Simulation summary

formula	symmetry	system	functional	remark	result	lab value
In2PBi	R3m	on the lattice of In2PSb	PBE	-	average DOS within approximately ±0.2 eV of the Fermi level 0.157 states/eV per atom; average v_F 3.686 10⁵ m/s	-
NiCuSbAs	P3m1, trigonal	-	PBEsol	-	average DOS within approximately ±0.2 eV of the Fermi level 0.393 states/eV per atom; average v_F 6.838 10⁵ m/s	-
MnFe6Pt2Pd	P4mm	-	PBEsol	-	average DOS within approximately ±0.2 eV of the Fermi level 0.889 states/eV per atom; spin polarization ratio near the Fermi energy -13.76 %; max. atomic spin moment m_s 2.889 μB	-
Fe2Co3Pt	Cmmm, orthorhombic	(001) biaxial strain, ε_∥ = -3%, ε_⊥ = 0	PBE	-	average DOS within approximately ±0.2 eV of the Fermi level 0.866 states/eV per atom; spin polarization ratio near the Fermi energy -63.43 %; max. atomic spin moment m_s 2.721 μB; average of the two in-plane principal stresses (tension taken as positive) -14.68 GPa	-
rock-salt gadolinium(III) nitride	-	-	PBE+U	-	average DOS within approximately ±0.2 eV of the Fermi level 0.041 states/eV per atom; spin polarization ratio near the Fermi energy 95.35 %; max. atomic spin moment m_s 7.031 μB	GdN (Fm-3m): ordered moment 7 μB (film, 79.4 nm, for Gd, SQUID saturation magnetisation)
GeGa2Te4	I-4m2, tetragonal	-	RPBE	-	average DOS within approximately ±0.2 eV of the Fermi level 0.591 states/eV per atom	-
Zr2NbCN2	Pm, monoclinic	-	PBEsol	-	average DOS within approximately ±0.2 eV of the Fermi level 0.535 states/eV per atom	-
Ru2CoNi	P2/m, monoclinic	with the lattice vectors of Fe2CoNi	PBE	-	average DOS within approximately ±0.2 eV of the Fermi level 1.099 states/eV per atom; average v_F 3.915 10⁵ m/s; spin polarization ratio near the Fermi energy -7.17 %; max. atomic spin moment m_s 0.779 μB	-
aluminium antimonide	P-6m2, hexagonal	with the lattice vectors of InSb	PBE	-	average DOS within approximately ±0.2 eV of the Fermi level 0.560 states/eV per atom	-
Ru3PtTiSi5	P4mm, tetragonal	with the lattice vectors of Ru3PtNiSi5	optB86b-vdW	-	average DOS within approximately ±0.2 eV of the Fermi level 0.314 states/eV per atom	-
Ba2TiMoS6	P-3m1, trigonal	-	LDA	-	average DOS within approximately ±0.2 eV of the Fermi level 0.467 states/eV per atom	-
fluorite-type cobalt disilicide	-	+3% [110] uniaxial strain, lateral dimensions fixed	r²SCAN	-	average DOS within approximately ±0.2 eV of the Fermi level 0.325 states/eV per atom; average v_F 7.716 10⁵ m/s	-
VWS2Se2	-	two-dimensional structure	r²SCAN+SOC	-	average DOS within approximately ±0.2 eV of the Fermi level 0.510 states/eV per atom	-
NiAgCu2	R-3m, rhombohedral	-	PBEsol	-	average DOS within approximately ±0.2 eV of the Fermi level 0.539 states/eV per atom; average v_F 5.427 10⁵ m/s; spin polarization ratio near the Fermi energy -12.24 %; max. atomic spin moment m_s 0.162 μB; Drude ħω_p (rms average over x, y and z) 6.269 eV; intraband plasma frequency ω_p (E ∥ ab) 6.412 eV	-
Co2NiSi6	P-3m1, trigonal	-	r²SCAN	-	average DOS within approximately ±0.2 eV of the Fermi level 0.213 states/eV per atom	-
Cu2OS	P-6m2, hexagonal	at p = 10 GPa	AM05	-	average DOS within approximately ±0.2 eV of the Fermi level 0.728 states/eV per atom; average v_F 2.791 10⁵ m/s	-
La3Ag3Si2Ge	P-6	-0.5% biaxial strain in the (0001) plane	PBEsol	doubtful	average DOS within approximately ±0.2 eV of the Fermi level 0.197 states/eV per atom	-
PtCoPd	P3m1, trigonal	-	WC	-	average DOS within approximately ±0.2 eV of the Fermi level 1.111 states/eV per atom; average v_F 3.679 10⁵ m/s; spin polarization ratio near the Fermi energy -65.18 %; max. atomic spin moment m_s 2.034 μB	-
TaNbN2	P-6m2, hexagonal	(0001) biaxial strain, ε_∥ = +3%, ε_⊥ = 0	LDA (VWN)	-	average DOS within approximately ±0.2 eV of the Fermi level 0.224 states/eV per atom; average v_F 4.628 10⁵ m/s	-
Ti2ZrMoSi4	Pm, monoclinic	+1.2% uniaxial strain parallel to [100]	PBE	-	average DOS within approximately ±0.2 eV of the Fermi level 0.559 states/eV per atom; total energy per atom referenced to zero strain 1.681 meV/atom; uniaxial tensile stress (negative in compression) 2.980 GPa	-
TiTaC2	P4/mmm, tetragonal	-	PW91	-	average DOS within approximately ±0.2 eV of the Fermi level 0.303 states/eV per atom; average v_F 6.686 10⁵ m/s	-
elemental antimony	Pm-3m, cubic	at p = 0.5 GPa	LAK	-	average DOS within approximately ±0.2 eV of the Fermi level 0.475 states/eV per atom; average v_F 15.92 10⁵ m/s	-
Si3Sn	Cm, monoclinic	-	PBE	-	average DOS within approximately ±0.2 eV of the Fermi level 0.430 states/eV per atom	-
Fe6CoPt	P4/mmm	-0.5% biaxial strain in the (001) plane	PBEsol	-	average DOS within approximately ±0.2 eV of the Fermi level 0.649 states/eV per atom; spin polarization ratio near the Fermi energy -38.28 %; max. atomic spin moment m_s 2.682 μB; total energy per atom referenced to zero strain 0.372 meV/atom; average of the two in-plane principal stresses (tension taken as positive) -0.980 GPa	-
Ba2ZrNbO6	P4/mmm, tetragonal	-	LAK	-	average DOS within approximately ±0.2 eV of the Fermi level 0.272 states/eV per atom	-
beta-tin germanium	I4_1/amd, tetragonal	-	PBEsol	-	average DOS within approximately ±0.2 eV of the Fermi level 0.390 states/eV per atom; average v_F 13.53 10⁵ m/s	-
perovskite-type GdRh3B	-	-	r²SCAN	-	average DOS within approximately ±0.2 eV of the Fermi level 0.464 states/eV per atom; spin polarization ratio near the Fermi energy 17.83 %; max. atomic spin moment m_s 6.838 μB	-
L11 PdPt	R-3m	-	PBEsol	-	average DOS within approximately ±0.2 eV of the Fermi level 1.841 states/eV per atom; average v_F 3.521 10⁵ m/s; Drude ħω_p (rms average over x, y and z) 7.680 eV; intraband plasma frequency ω_p (E ∥ ab) 7.868 eV; Drude plasma energy ħω_p along the c axis 7.287 eV; ρ_0λ averaged over transport directions 4.214 10⁻¹⁶ Ω m²	-
Zr2Ti3N5	C2/m, monoclinic	at p = 4.5 GPa	rVV10	-	average DOS within approximately ±0.2 eV of the Fermi level 0.415 states/eV per atom	-
L12 Ni3Pt	Pm-3m, cubic	-	PBEsol	-	average DOS within approximately ±0.2 eV of the Fermi level 1.609 states/eV per atom; average v_F 2.583 10⁵ m/s; spin polarization ratio near the Fermi energy -62.58 %; max. atomic spin moment m_s 0.724 μB	-
TaRuRhCo	Pmmm, orthorhombic	at p = 5 GPa	WC	-	average DOS within approximately ±0.2 eV of the Fermi level 0.923 states/eV per atom; average v_F 3.789 10⁵ m/s	-
hcp elemental ruthenium	P6_3/mmc, hexagonal	-	PBEsol+SOC	-	average DOS within approximately ±0.2 eV of the Fermi level 0.770 states/eV per atom; average v_F 6.978 10⁵ m/s	-